| formula | space group | case | method | remark | result | experimental value |
|---|---|---|---|---|---|---|
| orthorhombic ordered GaP₀.₂₅As₀.₅Sb₀.₂₅ | #25 | - | LDA | doubtful: the gap is so narrow that the bands may be inverted | mh* (harmonic average over directions) 0.062 mₑ | - |
| Al2PAs | Pm | -0.8% uniaxial strain along [010] | PBE | - | lowest zone-center optical phonon frequency (negative if imaginary) 71.73 1/cm; average high-frequency dielectric constant 8.784; polarization-averaged long-wavelength refractive index 2.964 | - |
| 10H-SiC | #156 | - | PET-OMAD-S (machine-learned potential) | - | volume 10.3 Å³/atom | volume = 10.34 Å³/atom (diffraction) |
| cubic RhAl₃ | #221 | - | WC | - | Poisson's ratio νH in the Hill approximation 0.350; longitudinal acoustic velocity (polycrystalline average) 6.266 km s⁻¹; polycrystalline shear wave velocity 3.012 km s⁻¹; Debye temperature ΘD from the average sound velocity 416.1 K | - |
| orthorhombic ordered Zr₀.₅Ti₀.₅O₂ | #65 | sheared by +3% between the [100] and [010] axes | PET-OMAD-S (machine-learned potential) | - | E(ε) − E(0) 1.236 meV/atom; τ_shear 1.176 GPa | - |
| orthorhombic TiIrO₄ | #65 | +0.5% [001] uniaxial strain | LDA | - | computed bandgap 0.00 eV | - |
| cuprite Cu₂O | - | +1.2% equibiaxial strain in (110) | r2SCAN | - | computed smallest direct gap 0.719 eV | unstrained Cu2O (Pn-3m): band gap = 2.17 eV |
| monoclinic NbW₃Se₅Te₃ | #8 | +1% equibiaxial strain in (100) | PBE+D3(BJ) | - | volume 22.0 Å³/atom | - |
| L12 MnNi3 | Pm-3m | +1% biaxial strain in the (111) plane | PET-OMat-S (machine-learned potential) | - | E(ε) − E(0) 2.641 meV/atom; average in-plane normal stress (+ tensile, − compressive) 3.674 GPa | - |
| HfSnO4 | P2/c | -1.2% biaxial strain in the (010) plane | PBE | doubtful | mh* (harmonic average over directions) 3.687 mₑ | - |
| cubic LiCd | #221 | - | PBE | - | DOS within ~0.2 eV of EF 0.312 states/eV per atom; mean Fermi velocity ⟨vF⟩ 11.16 10⁵ m/s | - |
| wurtzite ZnSe | - | +1.5% equibiaxial strain in (0001) | PBE | - | mh* (harmonic average over directions) 0.219 mₑ; E(ε) − E(0) 4.163 meV/atom; average in-plane normal stress (+ tensile, − compressive) 1.627 GPa | unstrained ZnSe (F-43m): hole mass = 0.6 m_e (density-of-states) |
| tetragonal HfO₂ | #137 | under 7.5 GPa pressure | HSE06@PBE | - | computed bandgap 6.43 eV | HfO2 (phase not stated) at ambient pressure: band gap = 5.8 eV (approximate) |
| WTaSe2Te2 | P3m1 | - | r2SCAN | doubtful | DOS within ~0.4 eV of EF 0.423 states/eV per atom | - |
| rhombohedral ordered In₀.₅Ga₀.₅Bi | #160 | keeping the InGaSb₂ lattice | PBE | - | Fermi-level density of states 0.095 states/eV per atom | - |
| trigonal Hf₂ZrVSe₈ | #164 | - | PBE+D3(BJ) | - | mass density 6.834 g/cm3; mean nearest-neighbour distance 2.631 Å; cell parameter a 3.649 Å; lattice parameter c 23.83 Å; average Se-site bond length (3 nearest neighbors) 2.631 Å | - |
| Sc2PbS4 | Pnma | +2% uniaxial strain along [001] | MACE-MPA-0 (machine-learned potential) | - | volume 22.0 Å³/atom | unstrained Sc2PbS4 (Pnma): volume = 21.40 Å³/atom (diffraction) |
| cubic Ba₂AlTaO₆ | #225 | - | r2SCAN | doubtful: it includes the strain energy of another functional's geometry | ΔHf -3.30 eV per atom | - |
| monoclinic GaAl₂PAs₂ | #8 | -0.75% equibiaxial strain in (001) | AM05 | - | computed smallest direct gap 1.612 eV | - |
| 6R-CaSi₂ | #166 | - | PET-MAD-S 1.6 (machine-learned potential) | - | volume 21.9 Å³/atom | CaSi2 (P-3m1): volume = 22.25 Å³/atom (diffraction) |
| H₂CdO₂ | - | 2D slab, biaxially strained in plane by -1% | r2SCAN | - | VBM depth below vacuum 4.62 eV | - |
| cubic Pb₂CaMoO₆ | #225 | - | PBEsol | - | lowest zone-center optical phonon frequency (negative if imaginary) -200.2 1/cm; average high-frequency dielectric constant 7.353; polarization-averaged long-wavelength refractive index 2.712; refractive index difference ne − no 0.000 | - |
| HfSSe | - | 2D slab | HSEsol | - | computed bandgap 1.49 eV | - |
| YAgVO4 | P4/nmm | - | r2SCAN | - | net magnetization 0.04 μB/atom | - |
| hexagonal Ga₂AlN₃ | #186 | - | PBEsol | - | c33 380.6 GPa; c44 95.08 GPa | - |
| tetragonal ordered Sn₀.₂₅Si₀.₇₅ | #115 | keeping the GeSi₃ lattice | PET-OMAD-S (machine-learned potential) | - | shear modulus (VRH average) 27.02 GPa; aggregate Young's modulus Y (VRH) 75.35 GPa; c11 171.8 GPa; c12 84.53 GPa; c13 102.9 GPa; c33 145.5 GPa | - |
| rhombohedral B₆N₅P | #146 | - | PBEsol | - | cell parameter a 4.618 Å; lattice parameter c 13.26 Å; mass density 3.376 g/cm3; mean nearest-neighbour distance 1.610 Å; shortest P–X distance (X in the first shell) 1.818 Å; largest P–ligand distance in the first coordination shell 1.821 Å | - |
| trigonal GeSn₅ | #156 | -1.5% [0001] uniaxial strain | PBEsol | - | DOS within ~0.2 eV of EF 0.093 states/eV per atom; E(ε) − E(0) 1.818 meV/atom; uniaxial stress (+ tensile, − compressive) -1.117 GPa | - |
| monoclinic ordered Ta₀.₅Nb₀.₅MoS₄ | #6 | -1.2% [010] uniaxial strain | rVV10 | - | volume 19.0 Å³/atom | - |
| triclinic As₂S₃ | #2 | -1.5% [100] uniaxial strain | MACE-MPA-0+D3(BJ) (machine-learned potential) | doubtful: a label or description may not fit the structure that was computed | E(ε) − E(0) 0.556 meV/atom; uniaxial stress (+ tensile, − compressive) -0.540 GPa | - |
| tetragonal Ba₂HfMnO₆ | #123 | - | rSCAN | not the ground state | maximum local spin moment 2.950 μB | - |
| trigonal ordered W₀.₅Mo₀.₅S₀.₇₅Se₁.₂₅ | #156 | under 6 GPa pressure | PBE+D3(BJ) | - | cell parameter a 3.174 Å; lattice parameter c 23.86 Å; mass density 8.383 g/cm3; mean nearest-neighbour distance 2.448 Å; shortest W–X distance (X in the first shell) 2.395 Å; largest W–ligand distance in the first coordination shell 2.515 Å | - |